DFT results

Compound; Space group; Functional; Volume per atom [A^3/atom]; expt.
Cu9(PO4)8; P-1, No. 2; r²SCAN+U; 11.9; -
RbAu3Al4; P4/mmm, No. 123; r2SCAN; 22.4; -
V3Ni; Pm-3n; r2SCAN; 12.5; -
GaTiTaO6; P4_2nm, No. 102; HSE06; 10.6; -
Sr2PrSbO6; P2_1/c, No. 14; r2SCAN; 14.9; -
KPd2O3; R-3m; HSE06; 16.5; volume 16.66 Å³/atom (293 K, diffraction)
FeCo7; Fm-3m, No. 225; r2SCAN; 11.0; -
MnRhGe; Ima2, No. 46; r2SCAN; 14.7; volume 14.71 Å³/atom (diffraction)